DFT results

r²SCAN gives Ca3SnSe4 (Cmmm) a ΔEf of -1.82 eV atom⁻¹. r²SCAN gives PbHf24Ge7O64 (P-42m) a ΔEf of -3.26 eV atom⁻¹. r²SCAN predicts that HfTa3C2 (P-3m1) has a ΔEf of -0.69 eV atom⁻¹. r²SCAN predicts that Gd3Ni6Si2 (Im-3m) has a ΔEf of -0.58 eV atom⁻¹. r2SCAN+D4 gives Er2AsCl2 (P-3m1) a ΔEf of -2.20 eV atom⁻¹. r2SCAN+rVV10 predicts that ZrNbAl6 (P4/mmm) has a ΔEf of -0.48 eV atom⁻¹. r2SCAN+rVV10 predicts that HgSb2 (I4122) has a ΔEf of 0.07 eV atom⁻¹. r²SCAN predicts that PtAs2 (Pa-3) has a ΔEf of -0.59 eV atom⁻¹. As measured, it has a formation enthalpy of -175.7 kJ/mol, or -0.6071 eV/atom (powder, 298 K, torsion effusion decomposition pressures). r²SCAN predicts that Ti4CN3 (R-3m) has a ΔEf of -1.72 eV atom⁻¹. r2SCAN+rVV10 gives Li3Ag3Sn (P63/m) a ΔEf of -0.23 eV atom⁻¹. r²SCAN predicts that Ti3NbGe2C2 (P3m1) has a ΔEf of -0.82 eV atom⁻¹. r2SCAN+rVV10 gives GaSiO3 (P43212) a ΔEf of -2.37 eV atom⁻¹. r²SCAN gives Ta5GaB2 (I4/mcm) a ΔEf of -0.57 eV atom⁻¹. r2SCAN+rVV10 gives PdRh2Te6 (C2/m) a ΔEf of -0.41 eV atom⁻¹. HSE06 gives Ca5Si2N6 (C2/c) a ΔEf of -1.18 eV atom⁻¹. HSEsol predicts that BaMg8Hg16Cd7S32 (I-42m) has a ΔEf of -0.74 eV atom⁻¹. r²SCAN gives V2RuOs (Fm-3m) a ΔEf of -0.33 eV atom⁻¹. r2SCAN+rVV10 predicts that Hg8Cd7IrTe8Se8 (P1) has a ΔEf of -0.30 eV atom⁻¹. r²SCAN gives γ-Y2Si2O7 a ΔEf of -3.50 eV atom⁻¹. r²SCAN predicts that Au3GaAl2 (P21/m) has a ΔEf of -0.34 eV atom⁻¹. r2SCAN+rVV10 predicts that VSe2 (R3m) has a ΔEf of -0.85 eV atom⁻¹. r2SCAN+rVV10 gives Pb5Te7 (C2/m) a ΔEf of -0.23 eV atom⁻¹. r²SCAN predicts that CeNi2Sn2 (P4/nmm) has a ΔEf of -0.54 eV atom⁻¹. r²SCAN gives Y11CrF36 (P1) a ΔEf of -4.31 eV atom⁻¹.